First-principles data

wurtzite GaAs (#186), uniaxial [11-20] strain of -1.5%
functional: GFN1-xTB (tight binding)
volume per atom: 23.9 Å³/atom
experiment: unstrained GaAs (F-43m): volume 22.59 Å³/atom (diffraction)

chalcopyrite CuAlS2
functional: CHGNet 0.3.0 (machine-learned potential)
volume per atom: 18.7 Å³/atom
experiment: volume 18.57 Å³/atom (diffraction)

SnSi2O6 (C2)
functional: MACE-MPA-0+D3(BJ) (machine-learned potential)
volume per atom: 14.1 Å³/atom

Pb2SnTiO6 (#123)
functional: PBEsol
volume per atom: 12.8 Å³/atom

WAg (#221), pressure: 8 GPa
functional: MACE-MPA-0 (machine-learned potential)
volume per atom: 16.0 Å³/atom

HfMn6Sn6 (P6/mmm), no spin
functional: PBE
volume per atom: 16.6 Å³/atom

ordered Si0.5Ge0.5 (#156)
functional: PW91
volume per atom: 21.9 Å³/atom

WMoSe2Te2 (P3m1)
functional: PET-MAD-S 1.6+D3(BJ) (machine-learned potential)
volume per atom: 22.8 Å³/atom

EuNi4Cd4 (#194)
functional: PBE+U
volume per atom: 19.1 Å³/atom

ordered Sn0.25Ge0.75O2 (#12), uniaxial [001] strain of +0.5%
functional: PET-OMat-S+D3(BJ) (machine-learned potential)
volume per atom: 10.3 Å³/atom

NaMgAs (#129)
functional: PET-OMat-S (machine-learned potential)
volume per atom: 23.4 Å³/atom
experiment: volume 23.26 Å³/atom (diffraction)

Mg2OsH6 (Fm-3m), +1.5% biaxial strain in the (111) plane
functional: PET-OMat-S (machine-learned potential)
volume per atom: 8.4 Å³/atom